According to DFT-LDA, LiPbGe [P6_3/mmc, hexagonal] has a volume per atom of 21.7 Å³ per atom.
At the PBE+U level, EuIn2IrSn2 [Cmcm, orthorhombic] shows a volume per atom of 24.7 Å³ per atom.
According to GGA-PBEsol, SrPbHfTiO6 [Pmm2, orthorhombic] has a volume per atom of 13.1 Å³ per atom.
According to PBEsol+D3(BJ), cubic perovskite BiAlO3 [Pm-3m, cubic] (under an applied pressure of 4 GPa) has a volume per atom of 10.2 Å³ per atom.
According to GGA-PBEsol, ScCrFeCoO6 [R3, rhombohedral] has a volume per atom of 9.7 Å³ per atom.
At the MACE-MPA-0 (machine-learned potential) level, Zr2SiPb [Pmn2_1, orthorhombic] (uniaxial strain ε = -3% along [010]) shows a volume per atom of 21.1 Å³ per atom.
At the rev-vdW-DF2 level, AlB2N3 [Cmcm, orthorhombic] (under an applied pressure of 2 GPa) shows a volume per atom of 10.0 Å³ per atom.
At the SevenNet-0 (machine-learned potential) level, ScB2N3 [Cm, monoclinic] (biaxially strained by +0.5% in the (001) plane) shows a volume per atom of 8.6 Å³ per atom.
According to GGA-PBE, epsilon-FeSi [P213] (+0.8% uniaxial strain along [001]) has a volume per atom of 11.0 Å³ per atom.
At the GGA-PBEsol level, PdGeO2 [R-3m, rhombohedral] (biaxially strained by -2.4% in the (0001) plane) shows a volume per atom of 11.8 Å³ per atom.
At the MACE-MPA-0+D3(BJ) (machine-learned potential) level, wurtzite cadmium selenide [P6_3mc, hexagonal] (uniaxial strain ε = -1.5% along [11-20]) shows a volume per atom of 28.8 Å³ per atom. When unstrained CdSe (P63mc) is measured, the volume is 28.05 Å³/atom (diffraction).
At the GGA-PBEsol level, PdFeCoNi [Pmm2, orthorhombic] shows a volume per atom of 11.8 Å³ per atom.
At the revPBE level, Mg6S5Te [P3m1, trigonal] shows a volume per atom of 25.8 Å³ per atom.
At the PBE+U level, Na4VTeO6 [P-1, triclinic] shows a volume per atom of 12.3 Å³ per atom.
According to PBE+U, CdCoC2O6 [R-3, rhombohedral] has a volume per atom of 10.8 Å³ per atom.
At the SevenNet-0 (machine-learned potential) level, ScB4N5 [R3m, rhombohedral] shows a volume per atom of 7.1 Å³ per atom.
According to SevenNet-0 (machine-learned potential), La5YO9 [P3m1] has a volume per atom of 16.2 Å³ per atom.
According to GGA-PBE, Pb5GeSi2 [Cm, monoclinic] has a volume per atom of 34.6 Å³ per atom.
At the SevenNet-0+D3(BJ) (machine-learned potential) level, LaNdO3 [P3m1, trigonal] (biaxially strained by +0.5% in the (0001) plane) shows a volume per atom of 15.8 Å³ per atom.
At the GGA-PBEsol level, NiAuSn8 [C222] (-2.4% biaxial strain in the (100) plane) shows a volume per atom of 22.8 Å³ per atom.
At the r2SCAN+D3(BJ) level, SnGeSe4 [P-3m1] (+2% biaxial strain in the (0001) plane) shows a volume per atom of 25.1 Å³ per atom.
At the GGA-PBEsol level, Ti3V2CN4 [R3m] (at 9 GPa) shows a volume per atom of 8.8 Å³ per atom.
At the GGA-PBEsol level, PdNiGeSi [Pmn2_1, orthorhombic] (biaxially strained by -2% in the (001) plane) shows a volume per atom of 13.7 Å³ per atom.
At the GGA-PBE level, hexagonal BTO shows a volume per atom of 13.6 Å³ per atom. Experiment gives BaTiO3 (P63/mmc) a volume of 13.21 Å³/atom (296 K, diffraction).